DFT results

| Formula | Symmetry | Case | observed | Functional | Remark | Result |
|---|---|---|---|---|---|---|
| monoclinic ordered Cs0.5Rb0.5NaCdO2 | C2 | under biaxial strain of -1.2% in the (001) plane | - | r2SCAN | - | volume 18 Å³/atom |
| rutile SnO2 | - | - | band gap 3.7 eV (rutile) | LDA | - | calculated band gap 0.9 eV |
| ordered BiOCl0.5Br0.5 | - | 2D form, in-plane εxx = εyy = -1% | - | PBEsol | doubtful | ionization energy 7.2 eV |
| CoPtAl2 | P1 | - | - | SevenNet-l3i5 (machine-learned potential) | - | formation energy -0.8 eV/atom |
| trigonal ordered Cd0.25Hg0.5Zn0.25S | P3m1 | - | - | PBEsol | - | shear modulus (Hill average) 18.51 GPa; Young's modulus (Hill average) 50.57 GPa; elastic constant C11 84.75 GPa; elastic constant C12 51.09 GPa; elastic constant C13 46.44 GPa; elastic constant C33 112.4 GPa |
| ZrS2 | P63mc | - | - | r²SCAN+D3(BJ) | - | hole mass (harmonic mean over directions) 0.883 m_e |
| monoclinic Zn4HfGeO8 | C2/m | - | - | PBEsol | - | volume 11 Å³/atom |
| MgV2O4 | I41/amd | at 2.5 GPa | - | SCAN | - | net magnetic moment 0.0 μB/atom |
| orthorhombic MgFePd6 | Fmm2 | - | - | r2SCAN | - | volume 15 Å³/atom |
| orthorhombic NbNi | Pmma | +2.4% uniaxial deformation along [001] | - | HSE06 | - | calculated band gap 0.0 eV |
| tetragonal SiO2 | I41/amd | - | SiO2 (P3221): volume 12.56 Å³/atom (298 K, diffraction) | r²SCAN-L | - | volume 9 Å³/atom |
| rhombohedral CaS2C2O6Cl6 | R-3 | - | - | SOGGA | doubtful | hole mass (harmonic mean over directions) 3.293 m_e |